Q: What does r2SCAN give for La4Al3O10 (I4/mmm)?
A: The volume is 11.7 Å^3/atom.

Task: estimate the r2SCAN+rVV10 result for β-BiI.
Answer: volume 40.5 Å^3/atom
Experiment gives it a volume of 39.78 Å³/atom (diffraction).

Q: What does r2SCAN+rVV10 give for trigonal IrGe₄ (P3₁21)?
A: The volume is 17.3 Å^3/atom.

Task: estimate the r2SCANh result for ScInS3 (Cmc21).
Answer: volume 24.0 Å^3/atom

Q: What does r2SCAN give for rhombohedral AlAg₆F₁₂ (R3̄)?
A: The volume is 13.9 Å^3/atom.

Task: estimate the r2SCAN result for rhombohedral Y₂SiTe (R3̄m).
Answer: volume 27.6 Å^3/atom

Task: estimate the r2SCAN result for ZnSb2O6 (P42/mnm).
Answer: volume 11.3 Å^3/atom
When it is measured, the volume is 11.19 Å³/atom (diffraction).

Task: estimate the r2SCAN result for NiAs-type NiTe (P63/mmc).
Answer: volume 18.5 Å^3/atom
As measured, it has a volume of 18.15 Å³/atom (diffraction).

Task: estimate the r2SCAN result for trigonal NiCrAs₂ (P3̄m1).
Answer: volume 15.3 Å^3/atom

Task: estimate the r2SCAN result for CuAlGeS4 (I-4).
Answer: volume 20.4 Å^3/atom

Q: What does r2SCAN give for Co4Pd3 (I4/mmm)?
A: The volume is 12.7 Å^3/atom.

Task: estimate the r2SCAN result for orthorhombic GaPt₅Mn₂ (Pbam).
Answer: volume 14.8 Å^3/atom

Task: estimate the HSEsol result for rhombohedral InBiTe₂ (R3̄m).
Answer: volume 32.3 Å^3/atom

Task: estimate the r2SCAN result for monoclinic Ti₂CrO₅ (C2/c).
Answer: volume 10.4 Å^3/atom
Experimentally, it has a volume of 10.37 Å³/atom (diffraction).

Task: estimate the r2SCAN+U+rVV10 result for Co2P2O7 (C2/m).
Answer: volume 10.7 Å^3/atom
In the lab, it shows a volume of 11.36 Å³/atom (298 K, diffraction).

Task: estimate the r2SCAN result for NaPt6Ge4 (P-6m2).
Answer: volume 16.4 Å^3/atom

Q: What does r2SCAN give for tetragonal AlNi₄ (I4/m)?
A: The volume is 10.9 Å^3/atom.

Q: What does r2SCAN give for BaBOF3 (P21/c)?
A: The volume is 13.0 Å^3/atom.
Experimentally, BaBOF3 (P21/c) has a volume of 12.93 Å³/atom (296 K, diffraction).

Task: estimate the r2SCAN+U result for ilmenite-type SnMnO₃ (R3̄).
Answer: volume 12.1 Å^3/atom
Experimentally, SnMnO3 (R-3) has a volume of 12.02 Å³/atom (diffraction).

Q: What does r2SCAN+rVV10 give for rhombohedral MgSb₂Te₄ (R3̄m)?
A: The volume is 31.2 Å^3/atom.

Q: What does HSE06 give for orthorhombic Ti₂GdNaO₆ (Pmn2₁)?
A: The volume is 11.1 Å^3/atom.

Q: What does r2SCAN give for orthorhombic HgNaAsO₄ (Cmcm)?
A: The volume is 13.8 Å^3/atom.

Task: estimate the r2SCAN result for orthorhombic Al₂Zn₂Ti₃ (Cmmm).
Answer: volume 15.5 Å^3/atom

Task: estimate the HSE06 result for monoclinic Cu₃SiO₄ (C2).
Answer: volume 11.2 Å^3/atom